First-principles data

| Formula | Symmetry | Case | observed | Theory | Remark | Result |
|---|---|---|---|---|---|---|
| plattnerite (PbO2) | - | (110) plane strained biaxially by +0.5% | unstrained PbO2 (P42/mnm): volume 13.88 Å³/atom (diffraction) | LDA | - | V/N 13.4 A^3/atom |
| In2O3 | R-3 | - | In2O3 (Ia-3): electronic permittivity 3.95; In2O3 (cubic, Tl2O3 type, Ia-3): refractive index 2.08 (at 589.3 nm) | PBEsol | doubtful | average high-frequency dielectric constant 4.837; polarization-averaged long-wavelength refractive index 2.199 |